First-principles data

Q: What does SCAN give for CuPtCo2O4 [P2/c] (2 + 2 superlattice) (remark: doubtful: it includes the strain energy of another functional's geometry)?
A: The formation enthalpy is -1.21 eV/atom.

Task: estimate the PET-OMat-S (machine-learned potential) result for SrCaMgH6 [P3m1] (1 + 1 superlattice).
Answer: atomic volume 11.3 Å3/atom

Task: estimate the hybrid DFT (HSE06) result for Si4N4SO [Cm].
Answer: electron effective mass 0.72 mₑ

Q: What does DFT (r2SCAN) give for intermetallic NbCo4Cu [F-43m, #216]?
A: The DOS within ~0.4 eV of EF is 0.971 states/eV per atom, the spin polarisation in the vicinity of the Fermi level is -49.56 % and the maximum local spin moment is 1.627 μB.

Q: What does DFT (PBEsol) give for Mo2BC2 [Imm2, #44]?
A: The atomic volume is 9.1 Å3/atom.

Task: estimate the PBEsol+D3 result for silver aluminum gallium oxide (Ag2AlGaO4) [P-3m1, #164] ((1,1) superlattice).
Answer: formation enthalpy -1.81 eV/atom

Task: estimate the vdW-DF-cx result for intermetallic YCu4In [F-43m, #216] (remark: doubtful: it includes the strain energy of another functional's geometry).
Answer: formation enthalpy -0.32 eV/atom

Q: What does PBEsol+SOC give for intermetallic FeRhPt [I4mm, #107] (remark: not the ground state)?
A: The DOS within ~0.4 eV of EF is 1.243 states/eV per atom, the maximum local spin moment is 2.590 μB and the max. abs. orbital moment on a single atom is 0.063 μB.

Q: What does hybrid DFT (HSE06) give for intermetallic VZnAlGa [I-4m2, #119] ((1,1) superlattice)?
A: The computed band gap is 0.00 eV.

Task: estimate the DFT (PBEsol) result for AgSbSe [Pnma].
Answer: computed band gap 0.00 eV

Q: What does DFT (r2SCAN) give for barium magnesium copper phosphide (Ba2MgCu3P4) [P-4m2, #115]?
A: The DOS within ~0.4 eV of EF is 0.204 states/eV per atom.

Q: What does DFT (r2SCAN) give for intermetallic Cr2Rh [Fd-3m, #227]?
A: The computed band gap is 0.00 eV.

Q: What does BLYP give for Cd4S2SeTe [I-4, #82]?
A: The computed band gap is 0.64 eV.

Task: estimate the DFT (r2SCAN) result for yttrium germanide (YGe2) [P6/mmm, #191].
Answer: computed band gap 0.00 eV
Measurements on YGe2 (phase not stated) find a band gap of 0 eV (a metal, no gap).

Q: What does PET-OMat-S (machine-learned potential) give for rutile SnO2 [P42/mnm]?
A: The atomic volume is 12.6 Å3/atom.
When it is measured, the volume is 11.97 Å³/atom (diffraction).

Task: estimate the OFR2 result for intermetallic Y2PdPb [P21/m, #11] (remark: doubtful: it includes the strain energy of another functional's geometry).
Answer: formation enthalpy -0.77 eV/atom